DFT results

K₂TaNbO₆ in P4mm, No. 99, (001) biaxial strain, ε = -0.8% by PBE (remark: doubtful) -> hole mass (harmonic mean over directions) 1.528 m_e
cristobalite-type boron orthophosphate, (001) biaxial strain, ε = +1.5% by r2SCAN -> lowest optical phonon at the zone centre (negative if imaginary) 227.9 cm⁻¹
Ba2TiSnO6 in P4/mmm, +1.6% biaxial strain in the (100) plane, other dimensions held by rigid-ion Morse (force field) -> energy relative to the unstrained cell 7.370 meV/atom, mean in-plane stress, positive in tension 5.253 GPa
cadmium(II) chromate in I4₁/amd, No. 141 by MACE-MPA-0 (machine-learned potential) -> volume 14 Å³/atom [experiment: CdCrO4 (Cmcm): volume = 14.29 Å³/atom (diffraction)]
rhombohedral Ni3Se2 in R32, -0.5% biaxial strain in the (0001) plane by PBE -> density of states within about 0.2 eV of the Fermi level 0.440 states/eV per atom, energy relative to the unstrained cell 0.648 meV/atom, mean in-plane stress, positive in tension -1.197 GPa
MgCdZn₂O₄ in P4mm, No. 99 by rev-vdW-DF2 -> volume 12 Å³/atom
Pt₆PbSb in P4/mmm, No. 123, +1.5% [110] uniaxial strain, lateral dimensions fixed by RPBE -> density of states within about 0.2 eV of the Fermi level 0.569 states/eV per atom, energy relative to the unstrained cell 2.678 meV/atom, uniaxial stress, positive in tension 2.678 GPa
CoCuAl₂ in P4/mmm, No. 123 by MACE-MPA-0 (machine-learned potential) -> lowest optical phonon at the zone centre (negative if imaginary) 132.1 cm⁻¹
Ta3Ti2WN6 in P3, -1.2% biaxial strain in the (0001) plane by PBE -> lattice constant a 5.112 Å, lattice constant c 5.783 Å, density 11.50 g/cm³, mean distance to the nearest neighbour 2.034 Å, shortest distance from Ta to its first shell of neighbours 2.135 Å, longest distance from Ta to its first shell of neighbours 2.160 Å
AgAsSe2 in R-3m by PET-OMat-S (machine-learned potential) -> volume 22 Å³/atom [experiment: volume = 22.54 Å³/atom (diffraction)]
ordered AuAl₁.₂₅In₀.₇₅ in P4̄2m, No. 111 by PBE -> calculated band gap 0.0 eV
Ga₂Al₄AsPSb₄ in P3m1, No. 156, (0001) biaxial strain, ε = -1.6% by PBE0@PBE -> calculated smallest direct gap 1.399 eV